{"compound": "tetragonal Ba2SrSc2O6", "space_group": "#139", "system": "at T = 300 K", "method": "r²SCAN", "cubic forces at classical thermal displacements percent of harmonic": 15, "four phonon percent of heat carrying phonons scattering": 8, "tunnelling percent of conductivity": 8}
{"compound": "rhombohedral Al4C3", "space_group": "R-3m", "system": "at 300 K", "method": "r²SCAN", "cubic forces at classical thermal displacements percent of harmonic": 13, "four phonon percent of heat carrying phonons scattering": 4, "tunnelling percent of conductivity": 1}
{"compound": "maldonite (Au2Bi)", "experiment": "superconducting temperature = 1.7 K (roughly, by resistivity and heat capacity, on a single crystal)", "method": "PBEsol + SOC", "electron phonon coupling lambda": 0.56, "three lowest branches share of lambda [%]": 35, "superconducting temperature [K]": 0.67, "superconducting temperature anisotropic [K]": 0.70, "superconducting temperature by McMillan's formula [K]": 0.75, "superconducting temperature by Allen and Dynes formula [K]": 0.77}
{"compound": "orthorhombic Ca5VN5", "space_group": "#57", "method": "r²SCAN", "rms displacement at 298 K (Ca, a) [Å]": 0.078, "rms displacement at 298 K (Ca, b) [Å]": 0.083, "rms displacement at 298 K (Ca, c) [Å]": 0.082, "rms displacement at 298 K (V, a) [Å]": 0.062, "rms displacement at 298 K (V, b) [Å]": 0.060, "rms displacement at 298 K (V, c) [Å]": 0.061}